Calculated properties

[HSE06 hybrid DFT] orthorhombic CoNi5 (Cmmm): electronic density of states near the Fermi level (within about 0.2 eV) = 0.353 states/eV per atom, spin polarisation of the electronic states near the Fermi level = -37.26 %, largest local magnetic moment (spin contribution) = 2.217 μB
[vdW-DF-cx] rhombohedral TaMo2CrO6 (R3) (remark: doubtful): electronic density of states near the Fermi level (within about 0.2 eV) = 0.360 states/eV per atom, spin polarisation of the electronic states near the Fermi level = -29.84 %, largest local magnetic moment (spin contribution) = 2.111 μB
[r2SCAN meta-GGA] Pb4SiGe3 (P3m1), -1.5% biaxial strain in the (10-10) plane: electronic density of states near the Fermi level (within about 0.2 eV) = 0.126 states/eV per atom, energy relative to the unstrained structure = 3.865 meV/atom, mean in-plane stress (negative in compression) = -1.379 GPa
[GGA-PBEsol] orthorhombic NbSi4C5 (Imm2): electronic density of states near the Fermi level (within about 0.2 eV) = 0.215 states/eV per atom
[r2SCAN+SOC] V5RhSi2 (P-4m2): electronic density of states near the Fermi level (within about 0.2 eV) = 0.661 states/eV per atom
[WC] YCo2Ag (P4/mmm): electronic density of states near the Fermi level (within about 0.2 eV) = 1.125 states/eV per atom, mean carrier speed at the Fermi energy = 2.180 10⁵ m/s, spin polarisation of the electronic states near the Fermi level = -87.28 %, largest local magnetic moment (spin contribution) = 0.952 μB
[HSE06 hybrid DFT] cubic TiNi2Al (Fm-3m): electronic density of states near the Fermi level (within about 0.2 eV) = 0.579 states/eV per atom, mean carrier speed at the Fermi energy = 4.478 10⁵ m/s
[DFT-LDA] cubic Ti2CoGa (F-43m): electronic density of states near the Fermi level (within about 0.2 eV) = 1.068 states/eV per atom, mean carrier speed at the Fermi energy = 1.480 10⁵ m/s, spin polarisation of the electronic states near the Fermi level = 74.13 %, largest local magnetic moment (spin contribution) = 1.067 μB
[mBEEF] tetragonal Ni2CuAl (I4/mmm), +0.5% (001) biaxial strain: electronic density of states near the Fermi level (within about 0.2 eV) = 0.300 states/eV per atom, mean carrier speed at the Fermi energy = 7.195 10⁵ m/s, energy relative to the unstrained structure = 0.362 meV/atom, mean in-plane stress (negative in compression) = 0.882 GPa
[HSE06 hybrid DFT] Ir5Cd (P4/mmm), on the lattice of Pt5Cd: electronic density of states near the Fermi level (within about 0.2 eV) = 0.734 states/eV per atom
[GGA-PBEsol] cubic zirconium nitride, shear strain of +4.5% between the [001] and [110] directions: electronic density of states near the Fermi level (within about 0.2 eV) = 0.319 states/eV per atom, mean carrier speed at the Fermi energy = 10.19 10⁵ m/s, shearing stress (τ) = 5.133 GPa
[r2SCAN meta-GGA] 1T-silicon ditelluride (P-3m1), ε = +2% along [11-20], all other strain components zero (remark: doubtful): electronic density of states near the Fermi level (within about 0.2 eV) = 0.404 states/eV per atom
[DFT-LDA] L21 TiCo2Al, +1% strain applied along the [110] axis: electronic density of states near the Fermi level (within about 0.2 eV) = 0.747 states/eV per atom, mean carrier speed at the Fermi energy = 2.513 10⁵ m/s, spin polarisation of the electronic states near the Fermi level = 23.99 %, largest local magnetic moment (spin contribution) = 0.402 μB; vs measured: unstrained TiCo2Al (Fm-3m): ordered moment 0.35 μB (for Co)
[HSE06 hybrid DFT] tetragonal Hf2MnRh (P4/mmm): electronic density of states near the Fermi level (within about 0.2 eV) = 0.216 states/eV per atom, mean carrier speed at the Fermi energy = 4.732 10⁵ m/s
[HSE06 hybrid DFT] Ir4PtAl5 (P4/mmm): electronic density of states near the Fermi level (within about 0.2 eV) = 0.117 states/eV per atom
[OFR2] rhombohedral LaCuO3 (R-3c), +2.4% strain applied along the [11-20] axis: electronic density of states near the Fermi level (within about 0.2 eV) = 0.270 states/eV per atom
[GGA-PBEsol] tetragonal LaFe2Ge2 (I4/mmm): electronic density of states near the Fermi level (within about 0.2 eV) = 0.839 states/eV per atom
[r2SCAN-L] Au2CuAl (P4/mmm): electronic density of states near the Fermi level (within about 0.2 eV) = 0.267 states/eV per atom, mean carrier speed at the Fermi energy = 11.10 10⁵ m/s
[WC] orthorhombic YPd (Cmcm): electronic density of states near the Fermi level (within about 0.2 eV) = 0.672 states/eV per atom, mean carrier speed at the Fermi energy = 4.913 10⁵ m/s
[TM] tetragonal V2W (I4/mmm), fixed Nb2W cell: electronic density of states near the Fermi level (within about 0.2 eV) = 1.520 states/eV per atom, mean carrier speed at the Fermi energy = 2.996 10⁵ m/s
[r2SCAN+rVV10+SOC] cubic ZrCu2Ga (Fm-3m), -1.5% strain applied along the [111] axis: electronic density of states near the Fermi level (within about 0.2 eV) = 0.277 states/eV per atom, mean carrier speed at the Fermi energy = 7.934 10⁵ m/s, energy relative to the unstrained structure = 1.839 meV/atom, uniaxial stress (tension positive) = -2.857 GPa
[GGA-PBEsol] SrAlO3 (Pm-3m): electronic density of states near the Fermi level (within about 0.2 eV) = 0.774 states/eV per atom
[vdW-DF2] orthorhombic Nb2W2C3 (Imm2): electronic density of states near the Fermi level (within about 0.2 eV) = 0.446 states/eV per atom
[TM] orthorhombic Nb4C3N (Cmmm): electronic density of states near the Fermi level (within about 0.2 eV) = 0.296 states/eV per atom
[DFT-LDA] tetragonal Ti2ZrVGe2 (P-4m2), -1.5% (001) biaxial strain: electronic density of states near the Fermi level (within about 0.2 eV) = 0.805 states/eV per atom
[DFT-LDA] monoclinic MoCu (P21/m), fixed MoAg cell: electronic density of states near the Fermi level (within about 0.2 eV) = 0.614 states/eV per atom
[rev-vdW-DF2] tetragonal Na2MgSbH (P4/mmm): electronic density of states near the Fermi level (within about 0.2 eV) = 0.154 states/eV per atom
[optB88-vdW] orthorhombic Y2Si (Cmcm): electronic density of states near the Fermi level (within about 0.2 eV) = 0.611 states/eV per atom
[TPSS] tetragonal TiRuNiAl (P4mm), fixed TiRuRhAl cell: electronic density of states near the Fermi level (within about 0.2 eV) = 0.569 states/eV per atom, mean carrier speed at the Fermi energy = 2.937 10⁵ m/s
[GGA-PBEsol] L12 Pt3Ni (Pm-3m), shear strain of +2.25% between the [110] and [001] directions: electronic density of states near the Fermi level (within about 0.2 eV) = 1.573 states/eV per atom, mean carrier speed at the Fermi energy = 2.953 10⁵ m/s, largest local magnetic moment (spin contribution) = 0.729 μB, shearing stress (τ) = 2.710 GPa
[r2SCAN+SOC] cubic Zr6MoSn (Pm-3): electronic density of states near the Fermi level (within about 0.2 eV) = 1.557 states/eV per atom
[HSE06 hybrid DFT] tetragonal MgZnSSe (P4/mmm): electronic density of states near the Fermi level (within about 0.2 eV) = 0.049 states/eV per atom